Mo₅W₃ [Im3̄m, cubic] | DFT (r2SCAN) | enthalpy of formation 0.00 eV per atom
Al₃InSbAs₃ [P3m1, trigonal], under biaxial strain of -3% in the (101̄0) plane | DFT (r2SCAN) (remark: without LO-TO splitting) | highest optical phonon frequency at Γ 392 cm⁻¹
K2NiF4-type calcium orthosilicate | hybrid DFT (HSE06) | atomic volume 10.6 A^3/atom [measured: Ca2SiO4 (P21/c): volume = 12.32 Å³/atom (diffraction)]
Al₅GaP₅As [Cm, monoclinic], under biaxial strain of -1% in the (001) plane | DFT (r2SCAN) | lowest q = 0 optical phonon frequency ν_opt (minus sign if imaginary) 88.10 cm⁻¹ | ⟨ε_∞⟩ 7.793 | direction-averaged n(0) 2.792
Cu₂PtFe [P4mm, tetragonal] | hybrid DFT (HSE06) | enthalpy of formation -0.17 eV per atom
HgCd₂S₂Te [I4̄m2, tetragonal] | SevenNet-l3i5 (machine-learned potential) | elastic stiffness constant C44 18.28 GPa | Voigt-Reuss-Hill Poisson ratio ν_VRH 0.365 | polycrystalline longitudinal sound velocity 3.271 km s⁻¹ | polycrystalline shear wave velocity 1.509 km s⁻¹ | θ_D from the mean sound velocity 163.6 K
AlSc₂N₃ [P3̄m1, trigonal] | DFT (r2SCAN) | modulus of rigidity (Hill average) 158.9 GPa | E_Hill 386.8 GPa | elastic stiffness constant C11 457.0 GPa | elastic stiffness constant C12 129.2 GPa | elastic stiffness constant C13 93.53 GPa
MgAg₂GeSeTe₃ [Cm, monoclinic] | hybrid DFT (HSE06) | theoretical E_g^dir 0.808 eV | directionally averaged hole effective mass (harmonic mean) 0.268 m_e
Ga₆SbAs₅ [Cm, monoclinic] | hybrid DFT (HSE06) | atomic volume 24.2 A^3/atom
Ru3ZrSi2 [P-3m1] | DFT (r2SCAN) | enthalpy of formation -0.73 eV per atom
RbCs₃Te₂ [P4̄m2, tetragonal], under biaxial strain of -1.5% in the (001) plane | r²SCAN+D3(BJ) | static k value 5.6
Co₃Fe₂Ge [P3̄m1, trigonal], -2% uniaxial strain parallel to [0001] | WC | D(E) averaged from about 0.2 eV below to about 0.2 eV above E_F 0.879 states/eV per atom | electron spin polarization in an energy window around E_F -59.66 % | maximum atom-resolved spin moment 2.770 μB